DFT results

PET-OMat-S (machine-learned potential) run on Co-Cu-Ag-Sn compound Co3CuAg2Sn2 (space group Pmm2, no. 25) finished: bulk modulus = 110 GPa
PBEsol run on polar orthorhombic zirconia finished: calculated band gap = 3.8 eV [experimental value: ZrO2 (phase not stated): band gap 5.8 eV (gate oxide)]
r²SCAN run on In4Al2N4AsP (space group Cm, no. 8) finished: volume = 17 Å³ per atom
vdW-DF-C09 run on CuAu-type NiPt, (110) slab, thickness t = 11.4 Å finished: work function = 5.2 eV
PBEsol run on GeBi2S2Te2, P incorporated on the S sublattice (6-fold site) in a sheet, site fraction 1/8 (remark: doubtful) finished: work function = 5.5 eV
r²SCAN run on ordered NiGe0.625Si0.375 (space group Pm, no. 6), Bi incorporated on the Ge sublattice (site 5 of 5), site fraction 1/10 (remark: doubtful: it includes the strain energy of another functional's geometry) finished: substitution energy = 1.9 eV
revPBE+D3 run on Cd2Hg2ZnS5 (cadmium mercury zinc sulfide) (space group Imm2, no. 44), (100) slab, thickness t = 8.1 Å finished: ionization potential = 5.8 eV
optB86b-vdW run on Nb-W-Mo compound Nb2WMo2 (space group R-3m, no. 166) (remark: doubtful: it includes the strain energy of another functional's geometry) finished: energy of formation = -0.1 eV per atom
PBEsol run on ordered AlP0.25As0.75 (space group R3m, no. 160), Se incorporated on the P sublattice, site fraction 1/4 (remark: doubtful) finished: net spin moment of the cell = 0.259 μB, largest spin moment on one atom = 0.009 μB
PBE run on aluminum hydride (space group R-3c, no. 167), (11-20) slab, thickness t = 4.5 Å finished: surface energy = 0.5 J/m²
r²SCAN run on C, P substituting for C in a sheet, 1 in 32 finished: net spin moment of the cell = 1 μB, largest spin moment on one atom = 0.122 μB
PBEsol run on monoclinic hafnium oxide (space group P21/c, no. 14), N incorporated on the O sublattice (4-fold site), site fraction 1/16 finished: substitution energy = 5.5 eV
SevenNet-0+D3(BJ) (machine-learned potential) run on Li4SiGe3O10 (space group P1, no. 1) finished: volume = 12 Å³ per atom
LDA run on lithium hexafluorophosphate (space group R-3, no. 148), Ge incorporated on the P sublattice, at a (0001) biaxial strain of +3% (ordered structure's axes), site fraction 1/4 finished: net spin moment of the cell = 0.999 μB, largest spin moment on one atom = 0.085 μB
PBE run on rock-salt ZrC (space group Fm-3m) finished: volume = 13 Å³ per atom [experimental value: volume 12.98 Å³/atom (298 K, diffraction)]
r²SCAN run on Rh-Cu compound RhCu (space group P-6m2, no. 187) (remark: doubtful) finished: net moment = 0.3 μB per atom
HSE06@PBE run on ordered AlP0.5As0.5 (space group P3m1, no. 156), (11-20) slab, thickness t = 7.9 Å finished: ionization potential = 6.1 eV
HSE06@PBE run on AlInGa4P4As2 (space group Cm, no. 8), (010) slab, thickness t = 17.8 Å finished: ionization potential = 5.6 eV
HSE06 run on Hf3ZrSe6Te2 (space group Pm, no. 6), neutral Se vacancy (site 5 of 6), supercell size: 24 atoms (remark: doubtful: the moment doesn't fit the electron count, so bands are partly filled on this k-mesh) finished: calculated gap between filled and empty levels = 0.000 eV, net spin moment of the cell = 0.992 μB, largest spin moment on one atom = 0.176 μB
PBE+D3(BJ) run on YCBr (space group C2/m, no. 12), neutral C self-interstitial, supercell size: 24 atoms finished: density of states within about 0.4 eV of the Fermi level = 0.149 states/eV per atom
LDA run on A7 P (space group R-3m) (remark: doubtful: differences from other cells or methods may come from unequal k-meshes, smearings or other settings) finished: bulk modulus = 69 GPa [experimental value: bulk modulus 46 GPa (rhombohedral, powder, high-pressure phase, extrapolated to zero pressure, diamond anvil XRD)]
PET-OMat-S (machine-learned potential) run on Co-Ag-Sn compound Co3Ag3Sn2 (space group Pmm2, no. 25) finished: volume = 16 Å³ per atom
PBE run on Ni-Cu-Al compound NiCuAl2 (space group P4/mmm, no. 123), neutral Cu vacancy, 32-atom simulation cell, with respect to the elemental phases finished: defect formation energy = 0.4 eV
PBE run on ZnAl4HfN6 (zinc aluminum hafnium nitride) (space group Cm, no. 8) (remark: doubtful: it includes the strain energy of another functional's geometry) finished: energy of formation = -1.3 eV per atom
r²SCAN run on SnSi5C6 (space group C2), neutral Si-on-C antisite (site 3 of 3), 36-atom cell, from the pure elements finished: defect formation energy = 3.5 eV
PBEsol run on rock-salt lanthanum arsenide, (001) slab, thickness t = 12.4 Å finished: calculated band gap = 0.0 eV
PBE run on W2MoS3Se3, I substituting for Se (site 3 of 3) in a sheet, 16.7% I (remark: doubtful: the moment doesn't fit the electron count, so bands are partly filled on this k-mesh) finished: net spin moment of the cell = 0.778 μB, largest spin moment on one atom = 0.425 μB
r²SCAN run on SiGeS4O12 (space group P-1, no. 2) finished: mean electron mass = 0.94 electron masses
rev-vdW-DF2 run on Sc2Ge2Te5 (space group P-3m1, no. 164), Ca incorporated on the Sc sublattice, site fraction 1/8 finished: calculated widest gap near the Fermi level = 0.694 eV, calculated gap between filled and empty levels = 0.000 eV
revPBE run on face-centered cubic cobalt, (111) slab, thickness t = 8.1 Å finished: density of states within about 0.2 eV of the Fermi level = 0.821 states/eV per atom, spin polarisation near the Fermi level = -63.31 %, largest spin moment on one atom = 1.825 μB
SevenNet-l3i5 (machine-learned potential) run on ordered Cd0.5Zn0.5S (space group P3m1, no. 156), Sb incorporated on the Zn sublattice (site 1 of 2), site fraction 1/8 finished: substitution energy = 1.9 eV
BLYP run on TaNbC2 (space group P4/mmm) finished: volume = 12 Å³ per atom